Within PBE, the (010) surface of Cd3SSeTe (Cm) (4.4 Å film) is found to have an electron affinity of 3.7 eV.
Neutral N_i in beta-germanium nitride (simulation box of 28 atoms) was studied in HSE06@PBE (remark: doubtful), where its calculated widest band gap in the vicinity of the Fermi level equals 2.112 eV.
Within PBEsol, the (001) surface of FeTi2S4 (C2/m) (15.2 Å film) (remark: doubtful) is found to have a workfunction of 5.0 eV.
Within r2SCAN, a sheet of BiSbGa2Te6 (Pm) (2 layers) is found to have a calculated band gap of 0.4 eV.
Within PBE, neutral V_Ni (site 1 of 2) in Ni6GaSn (P-6m2, no. 187) (simulation box of 24 atoms) is found to have a density of states N(E) averaged over approximately E_F ± 0.4 eV of 0.881 states/eV per atom.
Within AM05, a (1 0 1)-oriented surface of MoCo (P4/mmm, no. 123) (film 17.0 angstroms in thickness) is found to have a workfunction of 4.7 eV.
Within r2SCAN+rVV10, an isolated sheet of Sb2Se3 (antimony selenide) (Pnma, no. 62) (N = 2 layers) is found to have an electron affinity of 4.2 eV. When Sb2Se3 (Pnma) is measured, the electron affinity is 4.15 eV.
Within PBE, neutral V_Zn (site 4 of 4) in Zn4S3Se (P3m1, no. 156) (simulation box of 32 atoms) is found to have an average nearest-neighbor outward relaxation at the defect site of -0.018 angstrom and a maximum displacement of a host atom from its unrelaxed position of 0.099 angstrom.
Sn_Al in w-aluminum nitride (1/24 substitution) was studied in MACE-MPA-0 (machine-learned potential), where its substitution energy E_sub equals 3.9 eV.
Within PBE, a neutral C interstitial in Ti2CN (R-3m) (28-atom cell) is found to have a maximum displacement of a host atom from its unrelaxed position of 0.601 angstrom.
AgCuO4 (Imma, no. 74) was studied in PBEsol, where its density of states N(E) averaged over approximately E_F ± 0.4 eV equals 0.667 states/eV per atom.
Within PBE, a (0 0 1)-oriented surface of pyrite-type ruthenium diselenide (film 11.9 angstroms in thickness) (remark: doubtful: it includes the strain energy of another functional's geometry) is found to have a γ_surf of 1.0 J/m2.
An isolated sheet of InSe (indium monoselenide) (R3m, no. 160) (N = 2 layers) was studied in HSE06@PBE, where its electron affinity equals 4.3 eV. Experiment gives InSe (layered, R3m) an electron affinity of 4.45 eV (few layers).
Within PET-OMAD-S (machine-learned potential), a (1 1 1)-oriented surface of purple plague (AuAl2) (Fm-3m, no. 225) (film 13.9 angstroms in thickness) is found to have a γ_surf of 1.1 J/m2.
Within PBE, neutral V_La in LaYO3 (lanthanum yttrium oxide) (P3m1, no. 156) (simulation box of 30 atoms) is found to have a total spin magnetic moment of the cell of 3 μB and a largest local spin magnetic moment μ_spin of 0.277 μB.
Hf3ZrSe7Te (Cm) was studied in MACE-MPA-0 (machine-learned potential) (remark: doubtful: it includes the strain energy of another functional's geometry), where its formation energy from the elements equals -1.3 eV per atom.
Within SevenNet-0 (machine-learned potential), RuPt2RhNi2 (C2, no. 5) is found to have a Voigt–Reuss–Hill shear modulus of 58.11 GPa, a polycrystalline Young's modulus (Hill) of 162.1 GPa, a largest normal-mode wavenumber at the simulation cell's Brillouin-zone center of 228.3 cm^-1, an excess enthalpy over a mechanical mixture of C2/m RuRh3Ni2 and C2/m RuPt3Ni2 of -10.42 meV per atom, a ν_H of 0.394 and a longitudinal sound speed in the polycrystalline material of 4.790 km s⁻¹.
Within MACE-MPA-0 (machine-learned potential), a (0 1 0)-oriented surface of NiCu5 (Cmmm, no. 65) (film 10.6 angstroms in thickness) is found to have a γ_surf of 1.4 J/m2.
Neutral V_Si (site 4 of 6) in HfZrTi2Si8 (Amm2, no. 38) (simulation box of 36 atoms) was studied in r2SCAN, where its average nearest-neighbor outward relaxation at the defect site equals 0.001 angstrom and its maximum displacement of a host atom from its unrelaxed position equals 0.105 angstrom.
Within MACE-MPA-0 (machine-learned potential), Nb3Mo4 (C2/m, no. 12) is found to have a formation energy from the elements of -0.1 eV per atom.
The (110) surface of B2 YIr (Pm-3m) (4.8 Å film) was studied in PBEsol (remark: doubtful), where its density of states N(E) averaged over approximately E_F ± 0.2 eV equals 0.405 states/eV per atom.
A (1 1 0)-oriented surface of Sc3InN4 (P4/mmm, no. 123) (film 11.4 angstroms in thickness) was studied in HSE06+D3(BJ)-ATM, where its ionization energy equals 4.4 eV.
Within PBEsol, a (11-20)-oriented surface of InGaZnO4 (IGZO) (R3m, no. 160) (film 5.0 angstroms in thickness) is found to have a ⟨d_NN⟩ of 1.935 angstrom, an extent of the slab's atomic coordinates along the surface normal of 3.553 angstrom and a minimum nearest-neighbour distance of 1.841 angstrom.
Within SCAN, Sn5C3 (P-43m, no. 215) is found to have a density of states N(E) averaged over approximately E_F ± 0.4 eV of 0.257 states/eV per atom.